Task: estimate the r2SCAN result for Ta5Au (P2/m).
Answer: density of states within about 0.4 eV of the Fermi level 0.889 states/eV per atom

Task: estimate the HSE06 result for Ti2V4CN5 (P3m1) (on the lattice of Ti2W4CN5).
Answer: density of states within about 0.4 eV of the Fermi level 0.138 states/eV per atom, spin polarisation near the Fermi level -31.29 % and largest spin moment on one atom 0.949 μB

Q: What does PBEsol give for Nb2C (P-3m1)?
A: The density of states within about 0.4 eV of the Fermi level is 0.518 states/eV per atom.

Q: What does SOGGA give for SrEuAu2P2 (Imm2) (on the lattice of SrCaAu2P2)?
A: The density of states within about 0.4 eV of the Fermi level is 1.326 states/eV per atom, the spin polarisation near the Fermi level is 87.59 % and the largest spin moment on one atom is 6.542 μB.

Task: estimate the HISS result for YLuSbTe (#12).
Answer: density of states within about 0.4 eV of the Fermi level 0.337 states/eV per atom and energy of mixing from Y2SbTe and Lu2SbTe in the R-3m structure -0.665 meV/atom

Task: estimate the PBEsol result for Cu$_{2}$SiTe$_{2}$S (#8).
Answer: density of states within about 0.4 eV of the Fermi level 0.268 states/eV per atom, highest zone-centre vibration of the computed cell 346.6 cm⁻¹ and energy of mixing from Cu2SiS3 and Cu2SiTe3 in the Imm2 structure 55.29 meV/atom

Task: estimate the PBEsol+U result for PrScPt$_{2}$Zn (#22).
Answer: density of states within about 0.4 eV of the Fermi level 0.661 states/eV per atom, spin polarisation near the Fermi level 3.84 % and largest spin moment on one atom 2.003 μB

Q: What does PBEsol give for VMo3Cu4Al4 (I4mm) (at 16 GPa)?
A: The density of states within about 0.4 eV of the Fermi level is 0.479 states/eV per atom.

Task: estimate the r2SCAN result for Ir2SnGeTe8 (P-1).
Answer: density of states within about 0.4 eV of the Fermi level 0.433 states/eV per atom, shear modulus (Hill average) 18.38 GPa, Young's modulus (Hill average) 48.23 GPa, highest zone-centre vibration of the computed cell 178.8 cm⁻¹, energy of mixing from IrSnTe4 and IrGeTe4 in the C2/m structure 5.933 meV/atom and Poisson's ratio (Hill average) 0.312

Task: estimate the LDA result for VAu$_{4}$ (#12).
Answer: density of states within about 0.4 eV of the Fermi level 0.815 states/eV per atom and largest spin moment on one atom 1.766 μB
In experiments on VAu4 (I4/m), the ordered moment is 1 μB (for V, pulsed-field magnetization).

Task: estimate the PBEsol result for Pt$_{3}$Ag (#65).
Answer: density of states within about 0.4 eV of the Fermi level 0.910 states/eV per atom and highest zone-centre vibration of the computed cell 222.6 cm⁻¹

Task: estimate the r2SCAN result for LiCu$_{3}$ (#221).
Answer: density of states within about 0.4 eV of the Fermi level 0.287 states/eV per atom

Task: estimate the SOGGA result for Zr$_{3}$TaV$_{4}$Ge$_{4}$ (#107).
Answer: density of states within about 0.4 eV of the Fermi level 0.488 states/eV per atom

Q: What does SOGGA give for ZrTiCl$_{6}$ (#225) (remark: not the ground state)?
A: The density of states within about 0.4 eV of the Fermi level is 0.478 states/eV per atom, the spin polarisation near the Fermi level is 61.23 % and the largest spin moment on one atom is 1.287 μB.

Task: estimate the PBEsol result for BaCdCu$_{2}$Zn (#22).
Answer: density of states within about 0.4 eV of the Fermi level 0.512 states/eV per atom

Q: What does HSE06 give for NiAuIn$_{2}$ (#164)?
A: The density of states within about 0.4 eV of the Fermi level is 0.355 states/eV per atom.

Q: What does PBEsol give for Ga$_{5}$In$_{3}$N$_{6}$As$_{2}$ (#156)?
A: The density of states within about 0.4 eV of the Fermi level is 0.107 states/eV per atom.

Q: What does PBEsol give for Sr$_{4}$Sc$_{4}$In$_{3}$Ga (#107) (+2% strain applied along the [110] axis)?
A: The density of states within about 0.4 eV of the Fermi level is 0.762 states/eV per atom, the energy relative to the unstrained cell is 1.280 meV/atom and the uniaxial stress, positive in tension is 0.934 GPa.

Task: estimate the GAM result for LaAgZnGa$_{2}$ (#22).
Answer: density of states within about 0.4 eV of the Fermi level 0.527 states/eV per atom

Task: estimate the PBEsol result for Au2Zn (C2/m).
Answer: density of states within about 0.4 eV of the Fermi level 0.271 states/eV per atom and highest zone-centre vibration of the computed cell 179.9 cm⁻¹

Task: estimate the OFR2 result for CoNi3Cu8 (P-3m1).
Answer: density of states within about 0.4 eV of the Fermi level 0.658 states/eV per atom, spin polarisation near the Fermi level -34.81 % and largest spin moment on one atom 1.721 μB

Q: What does PBEsol+SOC give for ReRh$_{2}$Al$_{3}$ (#123)?
A: The density of states within about 0.4 eV of the Fermi level is 0.516 states/eV per atom.

Task: estimate the r2SCAN+rVV10 result for paramontroseite VO$_{2}$ (ε$_{biax}$ = +2.4% in the (010) plane).
Answer: density of states within about 0.4 eV of the Fermi level 0.407 states/eV per atom, spin polarisation near the Fermi level 99.93 %, largest spin moment on one atom 0.924 μB, energy relative to the unstrained cell 6.629 meV/atom and mean in-plane stress, positive in tension 4.179 GPa

Task: estimate the mBEEF result for V2Ir3In (P4/mmm).
Answer: density of states within about 0.4 eV of the Fermi level 0.833 states/eV per atom